Calculated properties

Q: What does HSE06 hybrid DFT give for BeZn2S2Se (I-4m2)?
A: The theoretical VBM–CBM gap is 3.56 eV.

Q: What does DFT (PBEsol) give for chalcopyrite-type CuPN2 (-2.4% isotropic strain within the (110) plane)?
A: The static dielectric constant is 10.9.

Task: estimate the vdW-DF2 result for MgYScHfO6 (R3).
Answer: energy relative to the composition-weighted average of MgY2HfO6 and MgSc2HfO6 in their R3 forms 15.23 meV per atom

Q: What does PET-MAD-S 1.6 (machine-learned potential) give for Ba2PtSe (P4/mmm)?
A: The formation energy from the elements is -1.55 eV atom⁻¹.

Q: What does DFT (PBEsol) give for tetragonal SrScAs (P4/nmm) (remark: doubtful)?
A: The ρ(300 K) is 63.9 μΩ cm.

In experiments on Cu2ZnSiS4 (Pmn21) at ambient pressure, the volume is 18.26 Å³/atom (296 K, diffraction).
Q: What does SevenNet-l3i5 (machine-learned potential) give for orthorhombic Cu2ZnSiS4 (Pmn2_1) (2.5 GPa)?
A: The average volume per atom is 17.8 Å^3/atom.

Task: estimate the HSE06 hybrid DFT result for trigonal RbNaZn2As2 (P-3m1) (keeping the RbNaZn2P2 lattice).
Answer: theoretical direct gap Eg,dir 1.288 eV

Q: What does DFT (PBEsol) give for monoclinic Ga2AlAsTe3 (Cm)?
A: The Debye temperature (elastic) is 234.3 K.

Task: estimate the r2SCAN meta-GGA result for monoclinic Cs2Hg2Br2I3Cl (Pm).
Answer: average distance between each I atom and its closest neighbour 2.758 Å and average distance between each Cl atom and its closest neighbour 2.475 Å

Task: estimate the MACE-MPA-0 (machine-learned potential) result for MgYAuGa (F-43m).
Answer: lowest zone-center optical phonon frequency (negative if imaginary) 78.51 cm^-1

Q: What does r2SCAN meta-GGA give for orthorhombic LaZnInGa2 (Imm2) (keeping the LaAuInGa2 lattice)?
A: The D(E) averaged from about 0.2 eV below to about 0.2 eV above EF is 0.273 states/eV per atom, the direction-averaged Drude plasma frequency is 3.527 eV and the direction-averaged ρλ is 29.73 10⁻¹⁶ Ω m².

Q: What does DFT (PBEsol) give for In2AlGaSe6 (P1)?
A: The electron effective mass is 0.13 m_e.